Task: estimate the DFT-HSE06 result for Ga2AlSb3 in I-4m2, #119.
Answer: calculated electronic band gap 1.08 eV

Q: What does PBE0 give for ZrSiC2 in R3m?
A: The calculated electronic band gap is 2.50 eV.

Q: What does DFT-HSE06 give for In2NAs in P-4m2, #115 ((001) plane strained biaxially by -0.8%)?
A: The calculated electronic band gap is 0.00 eV.

Task: estimate the DFT (LDA) result for PtCuAl2 in Fm-3m.
Answer: calculated electronic band gap 0.00 eV

Task: estimate the PBE0 result for ordered AlAs0.5Sb0.5 in P-4m2, #115.
Answer: calculated electronic band gap 1.97 eV

Task: estimate the DFT-HSE06 result for Al4SiC4 in P63mc, #186.
Answer: calculated electronic band gap 1.93 eV
In experiments on it, the band gap is 2.5 eV (hexagonal wurtzite-type Al4SiC4, phase modulated spectroscopic ellipsometry).

Q: What does DFT-HSE06 give for Zr2InN in R-3m, #166 (at the lattice parameters of Ti2InN)?
A: The calculated electronic band gap is 0.00 eV.

Task: estimate the DFT-HSE06 result for Cd4SSe2Te in R3m (+1% biaxial strain in the (10-10) plane).
Answer: calculated electronic band gap 0.72 eV

Task: estimate the PBEsol+U result for CoGaF6 in R-3, #148.
Answer: calculated electronic band gap 0.00 eV

Task: estimate the HSE06+D3 result for CdPSeO2 in C2/m, #12.
Answer: calculated electronic band gap 2.78 eV

Q: What does DFT-r2SCAN give for CaLiBi in I4/mmm, #139 (at the lattice parameters of CaMgBi)?
A: The calculated electronic band gap is 0.00 eV.

Q: What does DFT-r2SCAN give for ZnY2ScC in P4/mmm?
A: The calculated electronic band gap is 0.00 eV.